Computed values

| Crystal | Symmetry | Case | Method | Remark | Result | experiment |
|---|---|---|---|---|---|---|
| BeCdSi2As4 | I-4 | - | r2SCAN | - | E_form -0.21 eV atom⁻¹ | - |
| (021)-oriented Pt3Ta surface | Pmmn, #59 | - | r2SCAN | - | work function Φ 5.10 eV | - |
| B2 RhSc | - | - | phonons alone in r2SCAN, at 300 K | - | r2SCAN electron mean free path at room temperature, including any spin-orbit correction 51.0 nm; resistivity due to electron-phonon scattering at room temperature 3.64 μΩ·cm | - |
| K2Se2O7 | C2/c, #15 | - | HSE06+D3 | - | E_form -1.19 eV atom⁻¹ | - |
| Ba2Fe2As4O11 | I4/mcm | - | PBEsol+DMFT at 600 K with no U on the anions, paramagnetic, at long wavelengths | - | static electronic refractive index (DFT+DMFT) 1.99 | - |
| Co2Fe2ErB | Cmm2, #35 | - | r2SCAN | 4f moments left out | max. atomic moment 2.47 μ_B; volume magnetization μ_0M 0.00 T; abs(P(E_F)) 0.00 %; energy of the lowest non-ferromagnetic order relative to the ferromagnetic state -19 meV per magnetic atom | - |
| AlGeO3 | P-31m, #162 | start: r²SCAN | GW (G0W0 from r2SCAN) | - | calculated band-gap energy 6.24 eV | - |
| (111)-oriented thortveitite-type Sc2Ge2O7 surface | C2/m, #12 | - | r2SCAN | - | surface energy 1.13 J m⁻² | - |
| Zr5Sc3N8 | R-3m, #166 | - | isotropic Eliashberg theory in r2SCAN | - | isotropic Eliashberg T_c 6.3 K | - |
| In2ZnGeN4 | Pc, #7 | temperature: 600, bands: hse06, carriers: holes, doping: 19 | AMSET without the carriers' screening of phonons (r2SCAN's bands fitted to HSE06's, with spin-orbit coupling) | - | p-type Seebeck coefficient S (10¹⁹ cm⁻³, 600 K, AMSET) 429 uV/K; AMSET-calculated p-type power factor maximized over carrier concentration at 600 K 12.6 μW/(cm K²); AMSET best-axis power factor S²σ at optimal hole doping at 600 K 13.5 μW/(cm K²); AMSET p-type PF_best/PF_worst at 600 K and the optimal doping for the best axis 1.2; maximum p-type thermoelectric figure of merit at 600 K (assumed κ_L) 0.44 | - |
| B1 SrO | - | - | r2SCAN+rVV10 | - | G 61 GPa; Young's modulus 152 GPa | shear modulus = 58.7 GPa, Young's modulus = 146.9 GPa (240 K, Hill average of single-crystal elastic constants) |
| GaZn2PN4 | I-4, #82 | - | r2SCAN | - | total magnetic moment per atom 0.00 Bohr magnetons per atom | - |
| Mn3NaCl8 | C2/m, #12 | - | r2SCAN+rVV10 | - | atomic volume 22.7 Å3/atom | - |
| HgCuAgGeTe4 | I-4, #82 | - | HSE06 | - | atomic volume 30.5 Å3/atom | - |
| Lu4Al2O9 | P21/c | (011) surface | r2SCAN+rVV10 | - | surface energy 1.67 J m⁻² | - |
| Ca3Nb6O11 | P-3m1 | - | r2SCAN+rVV10 | - | G 63 GPa; Young's modulus 168 GPa | - |